Simulation summary

## Mo4S5Se3 [Cm]
r²SCAN+D3(BJ) results
E_form: -0.95 eV per atom

## PdTeO3 [P21/m], -1% (001) biaxial strain
rMGGAC results
theoretical lowest direct band-gap energy E_dir: 1.217 eV

## CdHgS2 [Pmc21]
r²SCANh results
theoretical lowest direct band-gap energy E_dir: 1.249 eV

## Hf3SeS5 [R3]
GW (G0W0 from r²SCAN) results
theoretical electronic band gap: 2.08 eV
lab value: Hf3SeS5 (alloy, P-3m1): band gap 1.73 eV (300 K, optical absorption edge)